DFT results

[r²SCAN+D3(BJ)] Sb4SSe3Te2 (R3m), -2% biaxial strain in the (0001) plane: calculated bandgap = 0.48 eV
[PET-MAD-S 1.6 (machine-learned potential)] CaMgPH (R-3m), +2% biaxial strain in the (0001) plane: atomic volume = 19.0 A^3/atom
[DFT (PBEsol)] Hf3AuCu2Zn3 (P-62m): E_f = -0.30 eV/atom
[PET-OMat-S (machine-learned potential)] SnPSe (Immm): minimum optical phonon frequency ω_min at the Γ point (imaginary modes negative) = -54.77 cm-1
[OFR2] Tl2S5 (C2/m): CBM effective mass = 0.30 m_e
[DFT (PBEsol)] Sc4PtAg3 (P4/mmm): atomic volume = 18.8 A^3/atom
[r2SCAN meta-GGA] Li3AsSSe3 (Cm) (remark: doubtful: it includes the strain energy of another functional's geometry): E_f = -0.86 eV/atom
[AM05] rock-salt cadmium telluride (Fm-3m), -1.5% biaxial strain in the (110) plane: DOS within ~0.2 eV of EF = 0.464 states/eV per atom, average Fermi velocity = 6.012 10⁵ m/s, energy difference ΔE with respect to the unstrained lattice = 3.225 meV per atom, average of the two in-plane principal stresses (tension taken as positive) = -1.272 GPa
[DFT-LDA] rhombohedral perovskite lanthanum cobaltite, +0.5% biaxial strain in the (0001) plane: DOS within ~0.2 eV of EF = 0.653 states/eV per atom
[GLLB-SC] B8P6SbAs (Amm2), -2.4% uniaxial strain along [001]: directional harmonic mean hole mass ⟨1/mh*⟩⁻¹ = 0.342 m_e
[DFT (PBEsol)] Pd4Co3Sn2 (C2/m): E_f = -0.15 eV/atom
[DFT (PBEsol)] Au6PbBi (Pmm2): DOS within ~0.2 eV of EF = 0.314 states/eV per atom, shear modulus (VRH average) = 19.49 GPa, E_VRH = 54.98 GPa, ν (Hill average) = 0.410, vL (polycrystal) = 2.806 km s⁻¹, polycrystalline shear wave velocity = 1.094 km s⁻¹
[WC] K2NaZnF6 (I4/m): atomic volume = 14.5 A^3/atom
[r2SCAN meta-GGA] CuAg3Zn2Si2S8 (P1), +2% uniaxial strain along [010]: CBM effective mass = 0.23 m_e
[r2SCAN meta-GGA] Ir3Ru2 (I4/mmm): DOS within ~0.2 eV of EF = 0.828 states/eV per atom
[r²SCAN+rVV10] AuAgPdSn (Ama2), on the lattice of AuCuPdSn: DOS within ~0.2 eV of EF = 0.341 states/eV per atom
[vdW-DF-cx] HfZrMoTiO8 (P222), +1.6% uniaxial strain along [010]: magnetic moment per atom = 0.17 μB per atom
[MS-B86bl] TaPt2S2Se4 (P3m1) (remark: doubtful: it includes the strain energy of another functional's geometry): E_f = -0.44 eV/atom
[PET-OMat-S+D3(BJ) (machine-learned potential)] xenon (Xe) (Fmmm): energy relative to fcc = 14.31 meV per atom
[DFT (PBEsol)] yttrium sulfide (Y2S3) (Fddd): atomic volume = 25.1 A^3/atom; vs experimental value: Y2S3 (P21/m): volume 23.57 Å³/atom (293 K, diffraction)
[HSE06 hybrid DFT] RuAsSe (P2_1/c): calculated minimum direct energy gap = 1.698 eV, directional harmonic mean hole mass ⟨1/mh*⟩⁻¹ = 0.850 m_e
[HSE06 hybrid DFT] ordered MgSb0.5As1.5 (Cmc2_1): calculated bandgap = 1.17 eV
[DFT (PBEsol)] Pd3Mn7 (C2/m) (remark: doubtful): magnetic moment per atom = 0.49 μB per atom
[PET-MAD-S 1.6 (machine-learned potential)] ordered CaS0.25Se0.75 (R-3m): elastic constant C44 = 42.50 GPa, ν (Hill average) = 0.223, vL (polycrystal) = 5.369 km s⁻¹, polycrystalline shear wave velocity = 3.206 km s⁻¹, Debye temperature from elastic wave velocities = 359.2 K